First-principles data

[r2SCAN meta-GGA] Rh9 V2 W1 [R-3m]: bulk modulus B0 = 289 GPa
[r2SCAN meta-GGA] W6AlGe [Pm-3]: bulk modulus B0 = 276 GPa
[r2SCAN meta-GGA] Nb1 Ni1 Rh1 [Amm2]: bulk modulus B0 = 230 GPa
[r²SCAN+U] Ag5 Co3 F12 [P-62m]: bulk modulus B0 = 68 GPa
[r2SCAN meta-GGA] La1 Mg11 Rh1 [C2/m]: bulk modulus B0 = 46 GPa
[r²SCAN+rVV10] C8H4N2 [P2_1/c]: bulk modulus B0 = 13 GPa
[r2SCAN meta-GGA] Al1 Cu1 [Cm]: bulk modulus B0 = 130 GPa
[r2SCAN meta-GGA] Ag2 Ca5 Ga1 [I4/mcm]: bulk modulus B0 = 33 GPa
[r2SCAN meta-GGA] C2 Ga2 Ta3 Ti1 [P3m1]: bulk modulus B0 = 196 GPa
[r2SCAN meta-GGA] O7 V2 Zn2 [P-1]: bulk modulus B0 = 109 GPa [experiment: O7 V2 Zn2 (C2/c): bulk modulus = 58 GPa (powder, synchrotron XRD under pressure)]
[r2SCAN meta-GGA] Ca1 Ge2 Mn2 [I4/mmm]: bulk modulus B0 = 67 GPa
[r²SCAN+rVV10] As2 Ge1 K2 [Ibam]: bulk modulus B0 = 24 GPa
[r2SCAN meta-GGA] Al1 Au6 Mg8 [R-3]: bulk modulus B0 = 78 GPa
[r2SCAN meta-GGA] Sr2(SeO4)F2 [C2/c]: bulk modulus B0 = 69 GPa
[r²SCAN+rVV10] Cu2 Mn1 Si1 Te4 [I-42m]: bulk modulus B0 = 56 GPa
[r2SCAN meta-GGA] Co3 Fe1 Si4 [R3]: bulk modulus B0 = 222 GPa